La3N2Sn (I4/mmm)
functional: PET-OMAD-S (machine-learned potential)
average volume per atom: 24.2 Å3/atom

TaTiNb5Pd (Immm), -1.2% uniaxial strain along [100]
functional: BEEF-vdW
average volume per atom: 17.5 Å3/atom

CsMg3ZnPAs2 (Pmm2), -1.5% biaxial strain in the (010) plane
functional: MACE-MPA-0+D3(BJ) (machine-learned potential)
average volume per atom: 23.6 Å3/atom

O4PV (Cmcm)
functional: DFT (PBEsol)
average volume per atom: 10.2 Å3/atom
measured: volume = 10.65 Å³/atom (diffraction)

BeMn2Se2Te (P3m1)
functional: hybrid DFT (HSE06)
remark: not the ground state
average volume per atom: 25.0 Å3/atom

CuMoTi6 (Pmmm)
functional: MACE-MPA-0 (machine-learned potential)
average volume per atom: 16.1 Å3/atom

BaO6Sn2Zr (P4mm)
functional: MACE-MPA-0 (machine-learned potential)
average volume per atom: 15.1 Å3/atom

Ge5SSe3Te (R3m), at 8 GPa
functional: SevenNet-l3i5 (machine-learned potential)
average volume per atom: 20.5 Å3/atom

cubic spinel cadmium indium oxide, at 4 GPa
functional: hybrid DFT (HSE06)
average volume per atom: 13.6 Å3/atom
measured: CdIn2O4 (Fd-3m) at ambient pressure: volume = 13.75 Å³/atom (diffraction)

antiperovskite Ca3OSn (Pm-3m), ε_biax = +0.75% in the (110) plane
functional: hybrid DFT (HSE06)
average volume per atom: 22.8 Å3/atom
measured: unstrained Ca3OSn (Pm-3m): volume = 22.59 Å³/atom (diffraction)

Mg2S4Si (P-3m1)
functional: hybrid DFT (HSE06)
average volume per atom: 19.9 Å3/atom

Ca3Ge5P6Sn (Cm)
functional: DFT (PBEsol)
average volume per atom: 20.8 Å3/atom